In2B2PAs3 (P-4m2) | r²SCAN | lattice constant a 3.736 Å | lattice constant c 11.32 Å | density 5.327 g/cm³ | mean distance to the nearest neighbour 2.292 Å | mean distance from As to its 2 nearest neighbours 2.180 Å
KNa₂Ag₃P₂ (No. 166), neutral point defect Hᵢ, 32-atom cell, from the pure elements | AM05 (remark: doubtful: it includes the strain energy of another functional's geometry) | defect formation energy 0.8 eV
Pt (platinum) (No. 139), point defect Lu_Pt, 1 in 36 | GGA-PBEsol | substitution energy -3.8 eV
ordered Cd₀.₂Hg₀.₈Se₀.₂Te₀.₈ (No. 44), (010) face, 6.8 Å film | LDA | calculated band gap 0.5 eV
Co₂PtNi₂ (No. 166) | r2SCAN+rVV10 | density of states within about 0.2 eV of the Fermi level 1.039 states/eV per atom | spin polarisation near the Fermi level -73.37 % | largest spin moment on one atom 2.046 μB
delafossite silver aluminate (No. 166) | r²SCAN | calculated smallest direct gap 3.381 eV
Ru₂Si (No. 62), point defect Pb_Ru (site 1 of 2), 12.5% Pb | vdW-DF-cx | density of states within about 0.4 eV of the Fermi level 0.680 states/eV per atom
Sr6PtBi2 (P-62m), neutral Pt-on-Bi antisite, 27-atom cell, from the pure elements | PET-MAD-S 1.6 (machine-learned potential) | defect formation energy 1.3 eV
Mn2Co21B6 (Fm-3m), Al substituting for B, 1 in 6 | BEEF-vdW | density of states within about 0.4 eV of the Fermi level 1.163 states/eV per atom | spin polarisation near the Fermi level -42.37 % | net spin moment of the cell 30.35 μB | largest spin moment on one atom 3.140 μB
TiW2 (I4/mmm) | TASK | calculated band gap 0.0 eV
Ta₂Ti (No. 194) | PBEsol+DMFT | largest lasting moment of a d shell in the paramagnet 0.200 μB | largest instantaneous moment of a d shell 1.615 μB | mass enhancement of the quasiparticles 1.093
6R-TaSe2 (R3m) | r2SCAN+D3(BJ) | lattice constant a 3.465 Å | lattice constant c 37.88 Å [observed: a = 3.455 Å (6R)]
Re₃Fe₃Ga₂ (No. 47) | GGA-PBEsol | volume 13 Å³ per atom
TaNb₂O₆ (No. 136) | SG4 | density of states within about 0.4 eV of the Fermi level 0.324 states/eV per atom
D019 Fe₃Ga, point defect Mg_Fe, 1 in 18 | GGA-PBEsol | density of states within about 0.4 eV of the Fermi level 0.786 states/eV per atom | spin polarisation near the Fermi level -17.20 % | net spin moment of the cell 35.6 μB | largest spin moment on one atom 2.195 μB
CsHSe (No. 11), (100) face, 9.5 Å film | N12-SX | calculated smallest direct gap 3.421 eV
Ba₅Ga (No. 123), (110) face, 11.7 Å film | r²SCAN | surface energy 0.4 J/m²
KThCuS₃ (No. 63), neutral point defect V_Th, 36-atom cell | HSE | calculated widest gap near the Fermi level 1.739 eV | calculated gap between filled and empty levels 0.943 eV | net spin moment of the cell 4 μB | largest spin moment on one atom 0.362 μB [observed: undoped KThCuS3 (Cmcm): band gap = 2.95 eV (optical measurement)]
CsKMg2SbAs (Imm2) | HSE | mean electron mass 0.17 electron masses
pyrite-type lead dioxide (No. 205), point defect Zn_Pb, 1 in 8 | B3LYP (remark: doubtful: the moment doesn't fit the electron count, so bands are partly filled on this k-mesh) | calculated gap between filled and empty levels 0.000 eV | net spin moment of the cell 2.25 μB | largest spin moment on one atom 0.361 μB
Mn₂ZnC, film, in (11-20) orientation,, about 8 Å thick (on the ordered crystal's own axes), with Cu for the outermost Mn | GGA-PBEsol | work function 4.6 eV
GaGe₂Bi (No. 122), (110) face, 4.2 Å film | WC | density of states within about 0.2 eV of the Fermi level 0.299 states/eV per atom
HfNi₂Cu (No. 139), point defect Zr_Hf, 1 in 8 | r²SCAN | substitution energy 0.2 eV
SrCuSb (P63/mmc) | GGA-PBEsol | bulk modulus 54 GPa